MgFeGe (P-62m) was studied in DFT-PBEsol, where its atomic volume equals 15.1 Å3/atom. Within DFT-PBE, ordered PbS0.75Se0.25 (R-3m) ([1-100]–[0001] shear strain: +4.5%) is found to have a nearest-neighbor distance averaged over all atoms of 2.987 Å, a shortest bond length from S to its first coordination sphere of 2.976 Å and a maximum first-shell S–neighbour separation r_max of 3.076 Å. ordered HfS0.5Se1.5 (P3m1) was studied in rev-vdW-DF2, where its stiffness matrix element C13 equals 10.37 GPa, its stiffness matrix element C33 equals 40.78 GPa, its stiffness matrix element C44 equals 11.43 GPa and its Poisson's ratio ν_H in the Hill approximation equals 0.223. SnZnTe2 (P-4m2) was studied in DFT-PBEsol, where its theoretical E_g equals 0.00 eV. YSc2InN4 (R3m) (-1.2% (0001) biaxial strain) was studied in DFT-PBEsol, where its atomic volume equals 12.1 Å3/atom. CuZnS2 (P3m1) was studied in DFT (r2SCAN), where its minimum optical phonon frequency ω_min at the Γ point (imaginary modes negative) equals 73.09 1/cm. Within PBE+D3(BJ), GaVTe4 (P2/m) (-0.5% uniaxial strain along [001]) is found to have a maximum first-shell V–neighbour separation r_max of 2.715 Å. Pb3S2Se (I4/mmm) (+1% biaxial strain in the (001) plane) was studied in HSE06@PBE, where its theoretical E_g^dir equals 0.611 eV. half-Heusler TiCoAs was studied in DFT (LDA), where its electron effective mass equals 1.02 m_e. BaPbRu2O6 (Imm2) was studied in DFT-PBE, where its enthalpy of formation equals -1.37 eV/atom. Within GW (G0W0@PBE), 2H-carborundum is found to have a theoretical E_g^dir of 4.989 eV. Measurements on SiC (cubic, F-43m) find a smallest direct gap of 6.0 eV (300 K). Within HSE06@PBE, cubic lead(II) zirconate (Pm-3m) (relaxed from Pm-3m) is found to have a theoretical E_g^dir of 3.496 eV. Within PET-MAD-S 1.6 (machine-learned potential), a sheet of Sb2SeTe2 is found to have a minimum optical phonon frequency ω_min at the Γ point (imaginary modes negative) of 41.28 1/cm. A sheet of ordered GaSe0.5S0.5 (under an in-plane biaxial strain of +2%) was studied in DFT (r2SCAN) (remark: doubtful), where its E_vac − E_CBM equals 3.99 eV. TiNb2N3 (P4/mmm) was studied in DFT (r2SCAN), where its crystallographic density D_x equals 7.359 g/cm^3, its nearest-neighbor distance averaged over all atoms equals 2.156 Å, its a-axis lattice constant equals 3.086 Å, its unit cell dimension c equals 13.07 Å and its mean bond length between the Ti site and its 6 nearest neighbours equals 2.169 Å. Within PBE+D3(BJ), NaBH8O7 (P-1) (+2% biaxial strain parallel to (001), zero out-of-plane strain) is found to have a theoretical E_g^dir of 3.923 eV. B5N3P2 (R3m) was studied in PET-MAD-S 1.6 (machine-learned potential), where its stiffness matrix element C44 equals 196.1 GPa. metallic silver (Fm-3m) was studied in DFT-PBE, where its atomic volume equals 17.8 Å3/atom. Measurements on Ag (Fm-3m) find a volume of 17.05 Å³/atom (293 K, diffraction). Within DFT-PBE, In2AlPSb2 (Cm) (+1.6% biaxial strain parallel to (001), zero out-of-plane strain) is found to have a ΔE vs. the undeformed cell of 5.094 meV atom⁻¹ and a direction-averaged in-plane stress σ_ip (positive for tension) of 1.629 GPa. Within MACE-MPA-0 (machine-learned potential), ordered Mg0.5Hg0.5Se0.5Te0.5 (R3m) ([1-100] axis strained uniaxially by -1.5%) is found to have a ΔE vs. the undeformed cell of 0.922 meV atom⁻¹ and an applied uniaxial stress (σ > 0 for tension) of -0.602 GPa. Mn15Co (Pm-3m) was studied in DFT-PBEsol, where its crystallographic density D_x equals 8.485 g/cm^3, its nearest-neighbor distance averaged over all atoms equals 2.412 Å, its a-axis lattice constant equals 5.570 Å and its mean bond length between the Mn site and its 8 nearest neighbours equals 2.412 Å. Within DFT-PBEsol, InAl5PAs5 (Cm) (remark: doubtful) is found to have a m_h* (harmonic average over directions) of 0.237 m_e. ordered Ga0.8Al0.2N (I-4m2) was studied in DFT-PBE (remark: without LO-TO splitting), where its highest Γ-point phonon frequency equals 741 1/cm. Ag3PbP7 (P2_1/m) was studied in DFT (LDA), where its atomic volume equals 19.5 Å3/atom.